- Li₃Sb (Fm3̄m): DFT-LDA bulk modulus 37 GPa
- 2H-GaSb: SCAN (remark: doubtful: the gap is so narrow that the bands may be crossed or inverted) calculated lowest direct band-gap energy E_dir 0.040 eV [observed: GaSb (P63mc): band gap = 0.84 eV (nanostructure, monochromated valence EELS onset)]
- ordered Ga₀.₅Al₀.₅N (R3̄m), -1% biaxial strain parallel to (112̄0): PET-OMat-S (machine-learned potential) strain-induced change in total energy 3.106 meV/atom, mean in-plane stress σ_∥ (positive = tensile) -5.573 GPa
- MgZn₂O₃ (I4/mmm): rigid-ion Morse (force field) volume 9.2 Å^3/atom
- ordered Ba₀.₇₅Sr₀.₂₅ (Fm3̄m): DFT (PBEsol) v_L (polycrystal) 2.225 km s⁻¹, isotropic aggregate V_S 1.294 km s⁻¹, Debye temperature from elastic constants 111.5 K
- TiWRuCu (P4mm): DFT (PBEsol) frequency of the lowest Γ-point optical mode (negative values denote imaginary frequencies) 168.0 cm⁻¹, ab-plane electron-phonon resistivity at 300 K 14.63 μΩ-cm, ρ_c (phonon-limited, 300 K) 41.32 μΩ-cm, dimensionless electron–phonon coupling λ_el-ph 0.220, 300 K electron mean free path 9.523 nm
- GaF3 (R-3c): DFT (PBEsol) volume 11.8 Å^3/atom [observed: volume = 11.77 Å³/atom (293 K, diffraction)]
- rhombohedral Al₄C₃, [0001] axis strained uniaxially by +0.75%: HSE06 hybrid DFT calculated lowest direct band-gap energy E_dir 2.919 eV
- TiWCuNi (F4̄3m): PET-OMat-S (machine-learned potential) volume 13.8 Å^3/atom
- NbSiC (P4/nmm): r2SCAN meta-GGA enthalpy of formation -0.11 eV per atom
- TaWMo₂ (P2/m): optB86b-vdW near-Fermi-level density of states (DOS, window half-width ≈ 0.2 eV) 0.413 states/eV per atom, average Fermi velocity 7.472 10⁵ m/s
- CsCl-type YTl (Pm3̄m): DFT (PBE) single-crystal elastic constant C44 31.42 GPa, VRH Poisson's ratio 0.355
- BeZnSeTe (R3m), +3% uniaxial deformation along [0001], cell otherwise fixed: HSE06@PBE calculated energy band gap 2.18 eV
- RbO₃Br (R3m), +1% biaxial strain parallel to (0001): DFT (PBEsol) volume 17.8 Å^3/atom
- ordered Mg₀.₅Zn₀.₅O (P3m1), +1.5% biaxial strain parallel to (0001): MACE-MPA-0 (machine-learned potential) strain-induced change in total energy 3.351 meV/atom, mean in-plane stress σ_∥ (positive = tensile) 2.824 GPa
- ordered Ga₀.₅Al₀.₅As (P3m1), [0001] axis strained uniaxially by +2.4%: DFT (PBEsol) calculated energy band gap 0.62 eV